Formula, Space group, System, measured, Functional, Result
Be4Ga4SbAs3Te4, No. 17, -, -, r2SCAN+rVV10, atomic volume 23 Å3/atom
magnesium molybdate (MgMoO4), No. 2, -, "MgMoO4 (C2/m): band gap 4.97 eV (single crystal, optical absorption edge)", HSE06, theoretical energy band gap 5.6 eV
Pd3As, No. 62, (011) facet, -, r2SCAN, r2SCAN-calculated energy of nondissociative adsorption of H2 -0.23 eV
BaYAgSe3, No. 63, H interstitial, -, "the study of a defect (r2SCAN, against HSE06's band edges)", "defect formation energy for a midgap Fermi level, minimized over the allowed atomic chemical potentials 1.85 eV; formation energy of H_i⁺ at the VBM 0.80 eV"
La2Th2Ge3, I213, -, -, r2SCAN, net spin moment 0.0 Bohr magnetons per atom
RbHf5N6, P-6m2, -, -, r2SCAN, volumetric mass density 11.33 g/cm³; energy above the convex hull of competing phases 28 meV atom⁻¹; atomisation energy per atom 6.82 eV/atom; Fermi-level density of states 0.16 per eV per atom
Ni3ZnGaAl, No. 99, -, -, r2SCAN, B_0 174 GPa
CdRh2S4, No. 227, -, -, HSE06, theoretical energy band gap 1.9 eV
Lu2Y2C3, No. 199, -, -, r2SCAN+rVV10, B_0 88 GPa
Li4GeSiO6, No. 31, -, -, HSE06, theoretical energy band gap 6.2 eV
Mn5O8, No. 166, -, -, r2SCAN+U, oxygen evolution overpotential η 0.47 V; reaction Gibbs energy ΔG of the OH-to-O step 1.70 eV; ΔG_OH* 0.59 eV; absolute deviation of ΔG_O − ΔG_OH from 1.6 eV 0.10 eV
Ba3(O2)7, Amm2, -, -, r2SCAN+rVV10, formation energy -1.1 eV/atom
CuPSe, No. 62, -, -, HSEsol, atomic volume 19 Å3/atom
Lu3Au3Sb4, No. 220, -, -, r2SCAN, volumetric mass density 11.34 g/cm³; energy above the convex hull of competing phases -11 meV atom⁻¹; atomisation energy per atom 4.13 eV/atom
W2GeSi3, P4/nmm, (001) surface, -, r2SCAN, workfunction 4.5 eV
K5(CN2)2(NH2), No. 56, -, -, r2SCAN+rVV10, B_0 32 GPa